DFT results

compound & space group & case & lab value & theory & remark & result \\
\hline
Ta2AsP & Imm2 & -1% biaxial strain in the (001) plane & - & PBE+SOC & - & theoretical bandgap energy 0.00 eV \\
rock-salt ClRb & - & P = 3 GPa & ClRb (rocksalt, Fm-3m) at ambient pressure: band gap = 8.2 eV (80 K, direct, Γ15(3/2)-Γ1 interband threshold, optical absorption) & HSE06@PBE & - & theoretical bandgap energy 6.67 eV \\
BrCrO & - & ultrathin sheet & - & DFT-PBE & - & max. atomic spin moment m$_{s}$ 2.578 μB \\
CaFe$_{2}$P$_{2}$ & No. 139 & - & - & DFT-r2SCAN & - & density of states within about 0.2 eV of the Fermi energy 0.360 states/eV per atom \\
TlSbO3 & R-3 & - & TlSbO3 (P6322): volume = 17.40 Å³/atom (diffraction) & CHGNet 0.3.0 (machine-learned potential) & - & average volume per atom 17.3 Å³/atom \\
Mg4S3Te & P3m1 & - & - & MACE-MPA-0 (machine-learned potential) & without LO-TO splitting & highest Γ-point phonon frequency 363 cm⁻¹ \\
CsI$_{3}$Mn & No. 194 & - & volume = 40.42 Å³/atom (diffraction) & MACE-MPA-0 (machine-learned potential) & - & average volume per atom 42.8 Å³/atom \\
CdCl$_{6}$Si & - & ultrathin sheet & - & DFT-PBE & - & cell length a 6.399 Å; ⟨d$_{NN}$⟩ 2.298 Å; thickness between the outermost atoms 2.658 Å \\
AuSbSn$_{8}$ & No. 21 & - & - & DFT-PBE & - & average volume per atom 28.3 Å³/atom \\
LaAgOS & P3m1 & +1.6% biaxial strain in the (0001) plane & unstrained LaAgOS (P4/nmm): density = 6.3 g/cm³ (directly measured, not from X-ray cell, measured density) & DFT-PBE & - & cell length a 4.263 Å; unit-cell parameter c 5.833 Å; ρ 5.332 g/cm^3; ⟨d$_{NN}$⟩ 2.462 Å; minimum first-shell distance around O 2.462 Å; distance from O to its farthest first-shell neighbor 2.462 Å \\
BiO$_{4}$Ta & No. 65 & - & - & SevenNet-l3i5 (machine-learned potential) & without LO-TO splitting & highest Γ-point phonon frequency 741 cm⁻¹ \\
PdPt$_{2}$S$_{3}$ & No. 36 & - & - & DFT-PBE & - & formation energy from the elements -0.16 eV atom⁻¹ \\